Calculated properties

| compound | symmetry | method | remark | result | expt. |
|---|---|---|---|---|---|
| BaLaCuO4 | #107 | DFT-r2SCAN | may be too low, without LO-TO splitting | highest phonon frequency 560 cm-1 | - |
| EuSn | #63 | DFT-r2SCAN | - | highest phonon frequency 153 cm-1; mean phonon frequency 89 cm-1; Debye temperature of the mean phonon frequency 170 K; widest phonon gap 13 cm-1; zero point energy 16.5 meV/atom; isochoric specific heat at 298 K 0.181 J/(g K) | - |
| AgScSeS | Cm | DFT-r2SCAN | - | highest phonon frequency 344 cm-1; highest longitudinal phonon frequency at gamma 344 cm-1; mean phonon frequency 156 cm-1; Debye temperature of the mean phonon frequency 299 K; widest phonon gap 0 cm-1; zero point energy 29.0 meV/atom | - |
| C12H14CuN4O5 | #5 | r2SCAN+rVV10 | - | highest phonon frequency 3591 cm-1; highest longitudinal phonon frequency at gamma 3589 cm-1; mean phonon frequency 1097 cm-1; Debye temperature of the mean phonon frequency 2105 K; widest phonon gap 1458 cm-1; zero point energy 204.1 meV/atom | - |
| MnSeS | #160 | r2SCAN+rVV10 | may be too low, without LO-TO splitting | highest phonon frequency 363 cm-1 | - |
| Hf3SiO8 | #215 | DFT-r2SCAN | - | highest phonon frequency 900 cm-1; highest longitudinal phonon frequency at gamma 894 cm-1; mean phonon frequency 420 cm-1; Debye temperature of the mean phonon frequency 806 K; widest phonon gap 64 cm-1; zero point energy 78.1 meV/atom | - |
| V2Fe3Ge2 | #160 | DFT-r2SCAN | - | highest phonon frequency 398 cm-1; highest longitudinal phonon frequency at gamma 398 cm-1; mean phonon frequency 245 cm-1; Debye temperature of the mean phonon frequency 471 K; widest phonon gap 0 cm-1; zero point energy 45.6 meV/atom | - |
| tetragonal LaFeAsO | - | DFT-r2SCAN | - | highest phonon frequency 536 cm-1; highest longitudinal phonon frequency at gamma 528 cm-1; mean phonon frequency 211 cm-1; Debye temperature of the mean phonon frequency 406 K; widest phonon gap 0 cm-1; zero point energy 39.3 meV/atom | Debye temperature 320 K (in the orthorhombic, antiferromagnetic phase, from the low-temperature heat capacity, on single crystals) |